DFT results

At the PET-OMat-S (machine-learned potential) level, AgK5Se3 (P-62m) (remark: without LO-TO splitting) shows a top zone-centre optical mode of 160 1/cm. At the DFT (PBEsol) level, Na2NbO6Ta (Pmm2) shows a lowest optical phonon frequency at Γ (imaginary shown as negative) of -71.91 1/cm, a one-third of the trace of the high-frequency dielectric tensor of 5.334 and a long-wavelength refractive index n_∞ averaged over polarisation directions of 2.309. According to MACE-MPA-0 (machine-learned potential), L21 GeMnNi2 has a ΔE_f of -0.24 eV per atom. According to MACE-MPA-0 (machine-learned potential), AlN5Sc4 (R-3m) has a volume of 10.9 Å3/atom. At the DFT (PBEsol) level, Ge4NiPt2Ru (Pm) (under uniaxial strain of -4.5% in the [010] direction) shows a cell parameter a of 5.628 Å, a lattice parameter b of 3.416 Å, a lattice constant c of 6.255 Å, a ρ of 11.61 g/cm3, an average distance from each atom to its closest neighbor of 2.441 Å and a minimum first-shell coordination distance d_min of Ru of 2.478 Å. At the PET-OMAD-S+D3(BJ) (machine-learned potential) level, Sb2SeTe2 (C2/m) shows a K_0 of 42 GPa. Experiment gives Sb2SeTe2 (R-3m) a bulk modulus of 44 GPa (powder, high-pressure X-ray diffraction). At the Tersoff (force field) level, Ge3Si (P-4m2) (under uniaxial strain of +2% in the [001] direction) shows a volume of 22.1 Å3/atom. According to DFT (PBE), NiP4Pb3 (I-42m) (under biaxial strain of +2% in the (100) plane) has a volume of 26.5 Å3/atom. At the DFT (PBEsol) level, HfMoSi4W2 (Pmmm) (under 10 GPa pressure) shows a volume of 14.2 Å3/atom. At the DFT (PBEsol) level, CuAlCr4S8 (F-43m) (at 6 GPa) shows a largest single-site spin moment (m_max) of 3.227 Bohr magnetons. As measured, CuAlCr4S8 (F-43m) at ambient pressure has an ordered moment of 2.2 μB (for Cr, 2 K, powder neutron diffraction). At the r2SCAN meta-GGA level, a two-dimensional (2D) nanosheet of Br2HfN2Zr shows a hole effective mass (harmonic mean over directions) of 1.471 m_0. According to AM05, F6FeLiRb2 (P-3m1) has a largest single-site spin moment (m_max) of 4.108 Bohr magnetons. According to DFT-LDA, As2Ga2In3P3 (Imm2) has a volume of 23.6 Å3/atom. At the LAK level, ReTa2W3 (Cmm2) shows an electronic density of states near the Fermi level (within about 0.2 eV) of 0.446 states/eV per atom. According to DFT (PBE), SnSi4C5 (R3m) (+1% biaxial strain in the (0001) plane) has a cell parameter a of 3.225 Å, a lattice constant c of 39.34 Å, a ρ of 4.092 g/cm3, an average distance from each atom to its closest neighbor of 1.916 Å, a minimum first-shell coordination distance d_min of Si of 1.854 Å and a d_max from Si to its first coordination shell of 1.962 Å. According to WC, CdMn5Te6 (C2/m) has an electronic density of states near the Fermi level (within about 0.4 eV) of 0.686 states/eV per atom, a spin polarisation in the vicinity of the Fermi level of -8.50 % and a largest single-site spin moment (m_max) of 3.849 Bohr magnetons.